GeSb2Se2Te2, V(Sb)^0 (next to 6 Te) in a sheet, 28-atom cell
functional: DFT-PBE
remark: doubtful
vacuum work function: 5.71 eV

ScGe2SbTe5 (P3m1, trigonal), V(Te)^0 (next to 3 Sc), 36-atom cell
functional: DFT-HSE06
remark: doubtful: the moment doesn't fit the electron count, so bands are partly filled on this k-mesh
calculated largest energy gap near the Fermi level: 0.450 eV
calculated gap between the highest occupied and lowest unoccupied levels: 0.000 eV
net μ_spin per cell: 1 μ_B
maximum site-projected spin moment: 0.142 μ_B

ordered In0.375Ga0.625N (P3m1, trigonal), Al(Ga) (site 3 of 5), 1 in 15
functional: PBE0@PBE
calculated largest energy gap near the Fermi level: 1.964 eV
calculated gap between the highest occupied and lowest unoccupied levels: 1.964 eV

ordered InSe0.75S0.25 (Cm, monoclinic), nanosheet, 2 layers
functional: PBE+D3(BJ)
CBM effective mass: 0.17 mₑ

Hf3Si3N8 (R3, rhombohedral), C(N) (next to 3 Si), 1 in 16
functional: DFT-PBEsol
unit-cell edge length a: 9.202 Å
c lattice constant: 6.635 Å
average nearest-neighbor distance at the 3-coordinate dopant site: 1.878 Å
volumetric strain based on volume per atom: 1.040 %

Pd2GeSi (Pmc21), Zn substituting for Si, 1 in 8
functional: DFT-r2SCAN
remark: doubtful: it includes the strain energy of another functional's geometry
substitutional energy: -0.36 eV

NiBaF4 (Cmc21, orthorhombic)
functional: DFT-PBEsol
unit-cell edge length a: 4.136 Å
cell length b: 14.37 Å
c lattice constant: 5.759 Å
crystal density: 5.279 g/cm^3
average distance from each atom to its closest neighbor: 2.081 Å
average distance from Ni to its 6 nearest neighbors: 2.008 Å
expt.: a = 4.14 Å (on the paper's own axes)

GaAlS3 (R3c)
functional: PET-OMat-S (machine-learned potential)
single-crystal elastic constant C44: 27.84 GPa
isotropic Poisson ratio (VRH): 0.315
longitudinal wave velocity of the polycrystalline aggregate: 6.282 km/s
polycrystalline shear wave velocity: 3.264 km/s
elastic Debye temperature θD: 414.1 K

SnZnPt6 (P4/mmm, tetragonal)
functional: DFT-PBE
mean density of states in a window of roughly ±0.4 eV centred on EF: 0.646 states/eV per atom

Ga2Y, (11-20)-cut slab, about 13 Å thick
functional: DFT-PBE
mean density of states in a window of roughly ±0.2 eV centred on EF: 0.633 states/eV per atom

GaIn2SeS3 (P3m1, trigonal), nanosheet, 1 layer
functional: r2SCAN+D3(BJ)
ΔEf: -0.62 eV/atom

GeSi2 (P3m1, trigonal), Ga(Si) (next to 3 Ge and 1 Si), 1 in 16
functional: DFT-PBEsol
unit-cell edge length a: 3.893 Å
c lattice constant: 9.574 Å
average nearest-neighbor distance at the 4-coordinate dopant site: 2.413 Å
volumetric strain based on volume per atom: 0.508 %